{"compound": "monoclinic Ga2SeTe2", "space_group": "Cm, #8", "method": "r²SCAN", "incompressibility [GPa]": 27, "observed": "Ga2SeTe2 (defect zincblende, periodic 2D vacancy structures, F-43m): bulk modulus 45 GPa (powder, 300 K, high-pressure X-ray diffraction in diamond anvil cell)"}
{"compound": "orthorhombic TaO2F", "space_group": "Imma, #74", "method": "r2SCAN0", "calculated band-gap energy [eV]": 5.09, "observed": "TaO2F (perovskite-type with empty A site, Pm-3m): band gap 4.1 eV (powder, diffuse reflectance)"}
{"compound": "tetragonal neodymium thallium molybdenum oxide NdTlMo2O8", "space_group": "P4/nnc, #126", "method": "PBEsol+SOC", "remark": "doubtful", "max. atomic spin moment ms [Bohr magnetons]": 2.755, "magnitude of the largest atomic orbital magnetic moment [Bohr magnetons]": 2.803}
{"compound": "cubic SiC2N4", "space_group": "Pn-3m, #224", "system": "substitutional Co on the C site (CoC), 1/16 substitution", "method": "GGA-PBEsol", "net spin magnetization integrated over the cell [Bohr magnetons]": 1, "max. atomic spin moment ms [Bohr magnetons]": 0.739}
{"compound": "(101) tetragonal intermetallic TiHg surface", "space_group": "P4/mmm, #123", "system": "14.4-Å-thick slab", "method": "HSE", "remark": "doubtful: it includes the strain energy of another functional's geometry", "γ_surf [J/m^2]": 1.30}
{"compound": "(11-20) rhombohedral Sc2SbSe surface", "space_group": "R-3m, #166", "system": "9.9-Å-thick slab", "method": "GGA-PBEsol", "γ_surf [J/m^2]": 1.01}
{"compound": "Lu2ScAlO6", "space_group": "R3", "system": "neutral Lu vacancy (site 1 of 2), 40-atom cell", "method": "HSE", "calculated largest energy gap near the Fermi level [eV]": 4.985, "calculated ε(lowest unoccupied) − ε(highest occupied) [eV]": 0.391, "net spin magnetization integrated over the cell [Bohr magnetons]": 3, "max. atomic spin moment ms [Bohr magnetons]": 0.463}
{"compound": "ScBi3Sb2Te9", "space_group": "P3m1", "system": "Pb substituting for Bi (site 3 of 3), 1 in 9", "method": "r2SCAN+rVV10", "calculated largest energy gap near the Fermi level [eV]": 0.430, "calculated ε(lowest unoccupied) − ε(highest occupied) [eV]": 0.000}
{"compound": "(11-20) trigonal rubidium lithium rhodium hydride Rb2LiRhH6 surface", "space_group": "P-3m1, #164", "system": "8.9-Å-thick slab", "method": "HSE", "calculated band-gap energy [eV]": 3.51}
{"compound": "monoclinic La2Ti2SiO9", "space_group": "C2/m, #12", "system": "substitutional In on the Ti site (InTi) (site 1 of 2), 1/4 substitution", "method": "r2SCANh", "calculated ε(lowest unoccupied) − ε(highest occupied) [eV]": 0.467, "max. atomic spin moment ms [Bohr magnetons]": 0.295}
{"compound": "Sc4ZnN3", "space_group": "P63/mmc", "system": "Fe substituting for Zn, 25% Fe", "method": "r2SCAN+rVV10", "density of states N(E) averaged over approximately EF ± 0.4 eV [states/eV per atom]": 0.349, "max. atomic spin moment ms [Bohr magnetons]": 2.996}
{"compound": "tetragonal indium sulfide In3S4", "space_group": "I4_1/amd, #141", "system": "substitutional Cr on the In site (CrIn) (6-fold site), 1/12 substitution", "method": "r²SCAN", "remark": "doubtful: it includes the strain energy of another functional's geometry", "substitution energy [eV]": -1.04}
{"compound": "orthorhombic intermetallic TiRhZn", "space_group": "Cmcm, #63", "method": "GGA-PBEsol", "volume per atom [A^3/atom]": 14.6}
{"compound": "triclinic zirconium tantalum oxide ZrTaO4", "space_group": "P-1, #2", "system": "substitutional vanadium on the Zr site, 1/6 substitution", "method": "PBEsol+DMFT", "highest long-lived on-site d-electron moment in the paramagnetic (PM) phase [Bohr magnetons]": 2.890, "instantaneous d-shell moment (maximum over sites) [Bohr magnetons]": 2.986}
{"compound": "monoclinic Ba2Ca2Cd2AsPBi2", "space_group": "Cm, #8", "method": "TM", "remark": "doubtful: it includes the strain energy of another functional's geometry", "formation energy from the elements [eV atom⁻¹]": -0.86}
{"compound": "monoclinic magnesium gallium tin nitride MgGaSnN3", "space_group": "Cc, #9", "system": "neutral N-site vacancy (VN) (next to 2 Ga, 1 Mg and 1 Sn), 36-atom supercell, elemental reference states", "method": "GGA-PBEsol", "formation energy [eV]": 2.67}
{"compound": "tetragonal perovskite KNbO3", "system": "substitutional Ru on the Nb site (RuNb), 1/8 substitution", "method": "CAM-B3LYP", "remark": "doubtful: differences from other cells or methods may come from unequal k-meshes, smearings or other settings", "max. atomic spin moment ms [Bohr magnetons]": 1.685}
{"compound": "Fr3Bi", "space_group": "Fm-3m", "system": "Ge substituting for Bi, 1 in 8", "method": "r²SCAN", "lattice constant a [Å]": 9.584, "average bond length at the dopant site (8 nearest neighbors) [Å]": 4.066, "per-atom volume change ΔV/V0 [%]": -0.347}
{"compound": "monoclinic In8Al4P6Sb3As3", "space_group": "Cm, #8", "method": "HSE", "remark": "doubtful: it includes the strain energy of another functional's geometry", "energy of mixing ΔE_mix (reference states: In4Al2P3As3 and In4Al2P3Sb3, both in space group P3m1) [meV/atom]": 4.081}
{"compound": "YAgSeTe", "space_group": "Cmm2", "method": "r²SCAN", "calculated largest energy gap near the Fermi level [eV]": 0.989, "calculated ε(lowest unoccupied) − ε(highest occupied) [eV]": 0.989}
{"compound": "trigonal InSbSe3", "space_group": "P3m1, #156", "system": "atomically thin sheet, 3L", "method": "r2SCAN+D3(BJ)", "remark": "doubtful", "CBM depth below vacuum [eV]": 4.32}
{"compound": "ZrTaSi", "system": "(001) film, about 7 Å thick (on the ordered crystal's own axes)", "method": "GGA-PBEsol", "lattice constant a [Å]": 3.814, "average nearest-neighbor distance ⟨dNN⟩ [Å]": 2.721, "vertical distance between the top and bottom atoms [Å]": 4.802}
{"compound": "rhombohedral intermetallic Co4Pd8Ni3Pt", "space_group": "R3m, #160", "method": "PBEsol+DMFT", "highest long-lived on-site d-electron moment in the paramagnetic (PM) phase [Bohr magnetons]": 1.701, "instantaneous d-shell moment (maximum over sites) [Bohr magnetons]": 1.939, "mass enhancement m*/m": 3.192}
{"compound": "tetragonal indium tin sulfide In2SnS", "space_group": "I-42d, #122", "system": "substitutional Ge on the Sn site (GeSn), 1/8 substitution", "method": "r²SCAN", "substitution energy [eV]": -0.06}
{"compound": "FeCoAl2", "space_group": "P4/mmm", "system": "neutral Fe vacancy, under +2.25% of biaxial strain in the (001) plane, 32-atom cell", "method": "GGA-PBEsol", "density of states N(E) averaged over approximately EF ± 0.4 eV [states/eV per atom]": 0.780, "electron spin polarization in an energy window around EF [%]": -35.73, "net spin magnetization integrated over the cell [Bohr magnetons]": 3.889, "max. atomic spin moment ms [Bohr magnetons]": 1.746}
{"compound": "CoPt3", "space_group": "Pm-3m", "system": "(111) surface, 8.8 Å film", "method": "MEAM (force field)", "γ_surf [J/m^2]": 1.86}
{"compound": "monoclinic rubidium chromium chloride RbCrCl3", "space_group": "C2/c, #15", "method": "RS-DDH", "remark": "not the ground state", "calculated largest energy gap near the Fermi level [eV]": 4.199, "calculated ε(lowest unoccupied) − ε(highest occupied) [eV]": 4.199, "max. atomic spin moment ms [Bohr magnetons]": 3.598}
{"compound": "(101) tetragonal intermetallic Ni3InAl2 surface", "space_group": "P4/mmm, #123", "system": "11.1-Å-thick slab", "method": "GGA-PBEsol", "γ_surf [J/m^2]": 1.97}
{"compound": "NbWS2Se2", "space_group": "Cm", "system": "P substituting for S (site 3 of 4), 1 in 8", "method": "HSE06+D3(BJ)", "remark": "doubtful: the cell isn't fully relaxed", "density of states N(E) averaged over approximately EF ± 0.4 eV [states/eV per atom]": 0.278}
{"compound": "(010) orthorhombic Mg3S2Se surface", "space_group": "Immm, #71", "system": "10.6-Å-thick slab", "method": "r2SCAN+D4", "ionization potential (IP) [eV]": 5.36}
{"compound": "(100) orthorhombic Hg4ZnSe4Te surface", "space_group": "Imm2, #44", "system": "8.6-Å-thick slab", "method": "PBEsol+D3(BJ)", "remark": "doubtful: it includes the strain energy of another functional's geometry", "γ_surf [J/m^2]": 0.47}
{"compound": "(101) tetragonal intermetallic FeSn4 surface", "space_group": "P4/mcc, #124", "system": "8.5-Å-thick slab", "method": "PBEsol+DMFT", "highest long-lived on-site d-electron moment in the paramagnetic (PM) phase [Bohr magnetons]": 1.117, "instantaneous d-shell moment (maximum over sites) [Bohr magnetons]": 2.004, "mass enhancement m*/m": 2.036}